Q: What does PW91 give for ordered Rb0.5K0.5ZnF3 (space group No. 225) (remark: doubtful)?
A: The harmonic mean of the directional hole effective masses is 1.157 m_e.

Q: What does DFT-r2SCAN give for the (001) surface of Ti4VN5 (space group Immm) (22.2 Å film)?
A: The mean nearest-neighbour (NN) spacing is 2.071 Å, the distance between the top and bottom atomic planes of the slab is 20.71 Å and the shortest interatomic distance is 1.961 Å.

Task: estimate the HSE06@PBE result for Mo substituting for Nb (site 1 of 2) in LaYNb2O8 (space group C2) (1 in 4).
Answer: computed widest DOS gap near the Fermi level EF 2.804 eV, computed occupied-unoccupied gap 1.659 eV, net magnetic moment of the simulation cell (spin only) 1 μ_B and maximum atom-resolved spin moment 0.724 μ_B

Q: What does PET-MAD-S 1.6 (machine-learned potential) give for the (11-20) surface of Pb5S3Te2 (space group R-3m) (4.3 Å film)?
A: The surface energy σ is 0.2 J m⁻².

Task: estimate the DFT-r2SCAN result for WN (space group No. 194).
Answer: average DOS within approximately ±0.4 eV of the Fermi level 0.317 states/eV per atom

Q: What does DFT-PBEsol give for a fluorine atom occupying an oxygen lattice site (next to 1 Si) in sillimanite (Al2SiO5) (on 1 of 20 sublattice sites)?
A: The computed widest DOS gap near the Fermi level EF is 4.494 eV and the computed occupied-unoccupied gap is 0.000 eV.
As measured, undoped Al2SiO5 (Pnma) has a band gap of 9.1 eV (single crystal, XPS valence edge plus core-level electron energy loss onset).

Q: What does vdW-DF-C09 give for boron at a substitutional site (site 2 of 2) in R8 Ge (on 1 of 32 sublattice sites) (remark: doubtful: it includes the strain energy of another functional's geometry)?
A: The substitutional energy is 1.1 eV.

Task: estimate the DFT-PBE result for WGe2(001) (space group No. 139) (12.4 Å thin film).
Answer: vacuum work function 4.5 eV

Task: estimate the DFT (LDA) result for the (010) surface of Ge2Sb2Se5 (space group Cm) (5.6 Å film).
Answer: EA 3.9 eV

Task: estimate the r²SCAN+SOC result for a two-dimensional crystal of ordered In0.5Ga0.5Se (space group No. 160) (thickness 1 layer) (remark: doubtful: it includes the strain energy of another functional's geometry).
Answer: energy of cleavage 0.0 J m⁻²

Q: What does HSE06@PBE give for Mg4SeTe3 (space group P-4m2)?
A: The computed widest DOS gap near the Fermi level EF is 3.032 eV and the computed occupied-unoccupied gap is 3.032 eV.

Q: What does SCAN give for Si7Ge3CSn3 (space group No. 8)?
A: The average DOS within approximately ±0.4 eV of the Fermi level is 0.050 states/eV per atom.

Task: estimate the DFT-r2SCAN result for ordered Ta0.5Nb0.5VO5 (space group No. 6).
Answer: ΔE_mix vs. P2/m TaVO5 and P2/m NbVO5 0.148 meV per atom

Q: What does DFT-PBEsol give for B2 FeRh(110) (8.4 Å thin film)?
A: The mean nearest-neighbour (NN) spacing is 2.527 Å, the distance between the top and bottom atomic planes of the slab is 6.383 Å and the shortest interatomic distance is 2.485 Å.

Q: What does PET-OMat-S (machine-learned potential) give for Ta2Nb2C3N (space group P3m1)?
A: The enthalpy of formation is -0.7 eV atom⁻¹.

Q: What does DFT-r2SCAN give for α-Ti3O5(001) (5.0 Å thin film) (remark: doubtful: it includes the strain energy of another functional's geometry)?
A: The surface energy σ is 1.1 J m⁻².

Q: What does BLYP give for Sc3InAlGaN6 (space group No. 8) (remark: doubtful: it includes the strain energy of another functional's geometry)?
A: The ΔE_mix vs. Cm Sc3InAl2N6 and Cm Sc3InGa2N6 is 1.729 meV per atom.

Task: estimate the DFT-PBE result for Pb4SnS5 (space group No. 139).
Answer: cell parameter a 4.224 Å, c-axis lattice parameter 29.92 Å, calculated density 6.892 g/cm^3, mean nearest-neighbour (NN) spacing 2.963 Å and shortest interatomic distance 2.928 Å

Q: What does RPBE give for a neutral tin monovacancy (next to 6 S) in ordered SnS1.75Se0.25 (space group No. 160) (24-atom supercell) (remark: doubtful: the moment doesn't fit the electron count, so bands are partly filled on this k-mesh)?
A: The net magnetic moment of the simulation cell (spin only) is 3.366 μ_B and the maximum atom-resolved spin moment is 0.536 μ_B.

Task: estimate the MS2 result for the (110) surface of W5Mo2 (space group C2/m) (8.6 Å film).
Answer: vacuum work function 4.6 eV

Task: estimate the DFT-r2SCAN result for gamma-MoC (space group No. 187).
Answer: average DOS within approximately ±0.4 eV of the Fermi level 0.207 states/eV per atom

Q: What does DFT-PBE give for a neutral cobalt-on-silicon antisite defect (next to 4 Ni) in CoNi3Si8 (space group No. 47) (24-atom supercell)?
A: The average DOS within approximately ±0.4 eV of the Fermi level is 0.376 states/eV per atom.

Task: estimate the PET-MAD-S 1.6 (machine-learned potential) result for NaCl-type NaH.
Answer: polycrystalline longitudinal elastic wave velocity vl 5.739 km s⁻¹, polycrystalline transverse sound velocity 3.804 km s⁻¹ and ΘD (elastic) 517.9 K

Task: estimate the DFT (LDA) result for W2MoSi6 (space group No. 21).
Answer: softest optical mode frequency at q = 0 (negative if unstable) 157.5 cm-1

Q: What does DFT (LDA) give for FeCoPtNi (space group No. 99)?
A: The softest optical mode frequency at q = 0 (negative if unstable) is 112.8 cm-1.

Q: What does DFT (LDA) give for a two-dimensional crystal of InGaSe3 (space group No. 160) (2-layer stack) (remark: doubtful)?
A: The vacuum work function is 6.3 eV.

Q: What does HSE03 give for a (010) thin film of Sc2In3AlN6 (slab thickness of about 10 Å, surface indexed in the ordered cell)?
A: The computed Eg is 1.1 eV.

Q: What does PBE+D3 give for Li3Sb(11-20) (space group No. 194) (9.1 Å thin film)?
A: The EA is 3.3 eV.
As measured, Li3Sb (hexagonal, P63/mmc) has an electron affinity of 2.9 eV (n-type photocathode).

Task: estimate the r²SCAN+SOC result for a neutral aluminum monovacancy (site 1 of 3) in ordered Ta0.5Nb0.5Al3 (space group No. 65) (in-plane biaxial strain of -0.75%, (010)-oriented ({001} in the tetragonal setting), supercell size 32 atoms).
Answer: average DOS within approximately ±0.4 eV of the Fermi level 0.274 states/eV per atom

Q: What does DFT-PBEsol give for the (010) surface of Ga2AlSb3 (space group Imm2) (6.5 Å film)?
A: The mean nearest-neighbour (NN) spacing is 2.649 Å, the distance between the top and bottom atomic planes of the slab is 4.870 Å and the shortest interatomic distance is 2.639 Å.

Q: What does DFT (LDA) give for a two-dimensional crystal of ordered MoS1.5Te0.25Se0.25 (remark: doubtful)?
A: The VBM depth below vacuum is 6.0 eV.

Task: estimate the PET-OMat-S (machine-learned potential) result for a two-dimensional crystal of HfSn2STe4Se.
Answer: E_mix (reference: HfSn2SSe5 and HfSn2STe5 sheets of the same type) 13.26 meV per atom